crystal, symmetry, system, method, remark, result, experiment
VWN2, P-6m2, "oxygen atom occupying a nitrogen lattice site, dopant: O, 25%", PBE, -, lattice parameter along the a axis 2.806 Å; length of lattice vector c 6.140 Å; average of the 6 shortest interatomic distances from the doping site 2.340 Å; volume change per atom 9.402 %, -
caesium hexachlorogermanate(1 1 1) surface, Fm-3m, thickness t = 11.8 Å, PBEsol, -, ionisation energy 6.54 eV, -
HfZrO4, I-4m2, "(100) surface, 6.0 Å film", HSE06@PBE, -, E_vac − E_CBM 2.12 eV, -
Ni6In2BiSb, Pmm2, "manganese atom occupying a nickel lattice site (next to 1 Bi, 2 In, 6 Ni and 2 Sb), dopant: Mn, 8.33%", r2SCAN, -, DOS near E_F (about ±0.4 eV) 0.548 states/eV per atom; DOS spin polarization near E_F -10.62 %; total spin moment per cell 4.394 Bohr magnetons; maximum local spin moment 3.196 Bohr magnetons, -
MoSSe, P-3m1, "isolated sheet, 5 monolayers", r2SCAN+D3(BJ), -, cleavage energy 0.46 J m⁻², -
CdMnS2, R3m, -, PBE, not the ground state, net spin moment 1.25 μB per atom, -
m-gallium monotelluride, -, -, HSE06@PBE, -, calculated min. direct gap 1.306 eV, "band gap = 1.8 eV (layered, 0 K)"
indium(II) selenide, R3m, "isolated sheet, 1L", rSCAN, -, ionisation energy 6.35 eV, -
tetragonal rutile tin(IV) oxide(1 0 0) surface, -, thickness t = 9.5 Å, r2SCAN, doubtful: it includes the strain energy of another functional's geometry, E_surf 1.48 J m⁻², -
MoTe4Br, -, "neutral molybdenum vacancy in a sheet, 36 atoms/cell", revTPSS, -, ionisation energy 5.02 eV, -
w-boron nitride, -, -, PBE, doubtful: it includes the strain energy of another functional's geometry, enthalpy of formation -1.16 eV per atom, "formation enthalpy = -263.2 kJ/mol (powder, 298.15 K, fluorine bomb calorimetry)"
carbon, Fmmm, "neutral hydrogen interstitial, pure-element reservoirs, 24-atom supercell", r2SCAN+rVV10, doubtful: it includes the strain energy of another functional's geometry, E_form 1.65 eV, -
Hf2PtCu, -, "(110) film, about 9 Å thick, with Zn for the outermost Cu", PBE, -, DOS near E_F (about ±0.2 eV) 0.969 states/eV per atom, -
Ag3O4, P21/c, -, PBEsol, -, lattice parameter along the a axis 3.612 Å; lattice parameter b 9.170 Å; length of lattice vector c 5.620 Å; crystallographic density D_x 7.145 g/cm³; average distance from each atom to its closest neighbor 2.027 Å; lattice angle β of the conventional cell 104.6 deg, "a = 3.579, b = 9.208, c = 5.677 Å (X-ray diffraction, on the paper's own axes)"
dhcp Co, P63/mmc, "(0001) surface, 9.9 Å film", PBEsol, -, vacuum work function 5.08 eV, "Co (hcp, P63/mmc): work function = 5.1 eV ((0001) face, 300 K, photoemission)"
Ti2N2O(0 1 0) surface, Cc, thickness t = 10.3 Å, PBE+U, doubtful: it includes the strain energy of another functional's geometry, E_surf 1.33 J m⁻², -
Ga2Ge2O7(0 0 1) surface, C2/c, thickness t = 13.9 Å, LDA, doubtful: it includes the strain energy of another functional's geometry, E_surf 1.07 J m⁻², -
Al2PAs, P3m1, "neutral As-on-Al antisite (next to 1 As and 3 P), 32-atom cell, from the pure elements", r2SCAN, doubtful: it includes the strain energy of another functional's geometry, E_form 2.71 eV, -
rocksalt barium monoselenide, Fm-3m, "neutral barium vacancy, 32 atoms/cell", PBEsol, -, average outward breathing displacement of the defect's nearest neighbours 0.131 Å; displacement d_max of the most displaced host atom 0.131 Å, -
Pt2GeSi, -, "thin film exposing the (001) face, roughly 7 angstroms thick, using the ordered phase's crystallographic axes, outermost germanium atoms replaced by lead", AM05, -, vacuum work function 4.18 eV, -
Pb3GeSSeTe2, Pmm2, -, SevenNet-l3i5 (machine-learned potential), -, enthalpy of formation -0.37 eV per atom, -
GeSi5, Cm, "arsenic atom occupying a silicon lattice site (site 1 of 10), substitution level 1/30", LDA, doubtful: it includes the strain energy of another functional's geometry, ΔE_sub 0.26 eV, -
ScInSiGeO7, P1, "neutral hydrogen interstitial, pure-element reservoirs, 33-atom supercell", PBEsol, -, E_form 1.20 eV, -
Fe2GaAs, P21, "(100) surface, 13.6 Å film", PBE, doubtful, vacuum work function 4.43 eV, -